Simulation summary

YAlO3 in R-3c was studied in HSE06@PBE, where its calculated electronic band gap equals 6.98 eV.

Within HSE06@PBE, lead bromide (PbBr2) in #136 (+1% biaxial strain in the (001) plane, other dimensions held) is found to have a calculated electronic band gap of 3.17 eV. Experiment gives unstrained PbBr2 (Pnma) a band gap of 4.1 eV (8 K, two-photon excitation spectroscopy).